C20H10F2N2O2 in P-1, triclinic | r2SCAN+rVV10 | elastic tensor component C11 18.1 GPa | elastic tensor component C12 11.0 GPa | elastic tensor component C13 8.6 GPa | elastic tensor component C22 28.7 GPa | elastic tensor component C23 16.9 GPa | elastic tensor component C33 22.8 GPa
Mn2Co in Imma, orthorhombic | r2SCAN meta-GGA | elastic tensor component C11 163 GPa | elastic tensor component C12 88.9 GPa | elastic tensor component C13 101 GPa | elastic tensor component C22 260 GPa | elastic tensor component C23 32.5 GPa | elastic tensor component C33 247 GPa
NbOF3 in Cmcm | r2SCAN+rVV10 | elastic tensor component C11 46.8 GPa | elastic tensor component C12 6.8 GPa | elastic tensor component C13 10.3 GPa | elastic tensor component C22 246 GPa | elastic tensor component C23 176 GPa | elastic tensor component C33 255 GPa
LiCo2O4 in P2/m | r2SCAN+U | elastic tensor component C11 344 GPa | elastic tensor component C12 97.3 GPa | elastic tensor component C13 32.3 GPa | elastic tensor component C22 346 GPa | elastic tensor component C23 29.2 GPa | elastic tensor component C33 111 GPa
LiRhIn2 in Fm-3m, cubic | r2SCAN meta-GGA | elastic tensor component C11 128 GPa | elastic tensor component C12 91.4 GPa | elastic tensor component C44 70.6 GPa
Ti3MnCo2 in P4/mmm, tetragonal | r2SCAN meta-GGA | elastic tensor component C11 327 GPa | elastic tensor component C12 92.6 GPa | elastic tensor component C13 101 GPa | elastic tensor component C33 283 GPa | elastic tensor component C44 72.0 GPa | elastic tensor component C66 79.3 GPa
V4AuC2S in P-6m2, hexagonal | r2SCAN meta-GGA | elastic tensor component C11 329 GPa | elastic tensor component C12 103 GPa | elastic tensor component C13 164 GPa | elastic tensor component C33 322 GPa | elastic tensor component C44 88.3 GPa
Na4Ge2Te5 in P-1, triclinic | r2SCAN+rVV10 | elastic tensor component C24 3.5 GPa | elastic tensor component C25 -1.6 GPa | elastic tensor component C26 -0.7 GPa | elastic tensor component C34 -3.9 GPa | elastic tensor component C35 3.1 GPa | elastic tensor component C36 -1.0 GPa
C26H20N2O2S4 in P-1, triclinic | r2SCAN+rVV10 | elastic tensor component C44 2.3 GPa | elastic tensor component C55 6.3 GPa | elastic tensor component C66 7.1 GPa | elastic tensor component C14 -0.9 GPa | elastic tensor component C15 1.3 GPa | elastic tensor component C16 -7.8 GPa
CoPt3 in I4/mmm, tetragonal | r2SCAN meta-GGA | elastic tensor component C11 326 GPa | elastic tensor component C12 206 GPa | elastic tensor component C13 196 GPa | elastic tensor component C33 341 GPa | elastic tensor component C44 115 GPa | elastic tensor component C66 122 GPa
SrCdBiH in P4/nmm, tetragonal | r2SCAN meta-GGA | elastic tensor component C11 86.5 GPa | elastic tensor component C12 15.6 GPa | elastic tensor component C13 23.6 GPa | elastic tensor component C33 42.3 GPa | elastic tensor component C44 20.7 GPa | elastic tensor component C66 15.3 GPa
Cu2InGaTe4 in I-4, tetragonal | r2SCAN+rVV10 | elastic tensor component C16 0.4 GPa
C2N3S3 in P21/c, monoclinic | r2SCAN+rVV10 | elastic tensor component C46 0.1 GPa
Sc2GeTe in R-3m, rhombohedral | r2SCAN meta-GGA | elastic tensor component C11 130 GPa | elastic tensor component C12 39.3 GPa | elastic tensor component C13 47.0 GPa | elastic tensor component C33 120 GPa | elastic tensor component C44 54.8 GPa | elastic tensor component C14 14.5 GPa
C6H11NO in C2/c, monoclinic | r2SCAN+rVV10 | elastic tensor component C44 1.9 GPa | elastic tensor component C55 6.2 GPa | elastic tensor component C66 4.5 GPa | elastic tensor component C15 -3.1 GPa | elastic tensor component C25 1.6 GPa | elastic tensor component C35 0.0 GPa
LiGdPtSn in F-43m, cubic | r2SCAN meta-GGA | elastic tensor component C11 150 GPa | elastic tensor component C12 74.6 GPa | elastic tensor component C44 64.9 GPa
h-BN in P63/mmc | r2SCAN+rVV10 | elastic tensor component C11 924 GPa | elastic tensor component C12 204 GPa | elastic tensor component C13 -3.5 GPa | elastic tensor component C33 37.2 GPa | elastic tensor component C44 3.9 GPa [experimental value: C11 = 811 GPa (hexagonal layered, inelastic x-ray scattering), C12 = 130 GPa (hexagonal, highly oriented pyrolytic), C33 = 27 GPa (hexagonal layered, inelastic x-ray scattering), C44 = 2.52 GPa (hexagonal, pyrolytic)]
Na2Ga2GeSe6 in Fdd2, orthorhombic | r2SCAN+rVV10 | elastic tensor component C44 2.9 GPa | elastic tensor component C55 14.8 GPa | elastic tensor component C66 11.0 GPa
LaIn5 in Immm, orthorhombic | r2SCAN meta-GGA | elastic tensor component C44 29.7 GPa | elastic tensor component C55 32.0 GPa | elastic tensor component C66 22.5 GPa
EuOs2P2 in I4/mmm, tetragonal | r2SCAN meta-GGA | elastic tensor component C11 297 GPa | elastic tensor component C12 113 GPa | elastic tensor component C13 53.1 GPa | elastic tensor component C33 66.4 GPa | elastic tensor component C44 37.5 GPa | elastic tensor component C66 141 GPa
CuFe3(PO4)4 in Pm, monoclinic | r2SCAN+U | elastic tensor component C11 104 GPa | elastic tensor component C12 1.8 GPa | elastic tensor component C13 32.9 GPa | elastic tensor component C22 199 GPa | elastic tensor component C23 5.1 GPa | elastic tensor component C33 136 GPa
SrRuO3 in Cm, monoclinic | r2SCAN meta-GGA (remark: elastically unstable) | elastic tensor component C46 -3.1 GPa
AuTi5N4 in R-3m, rhombohedral | r2SCAN meta-GGA | elastic tensor component C11 425 GPa | elastic tensor component C12 123 GPa | elastic tensor component C13 167 GPa | elastic tensor component C33 392 GPa | elastic tensor component C44 117 GPa | elastic tensor component C14 28.5 GPa
CuCo4AlSe8 in F-43m | r2SCAN meta-GGA | elastic tensor component C11 151 GPa | elastic tensor component C12 70.9 GPa | elastic tensor component C44 58.7 GPa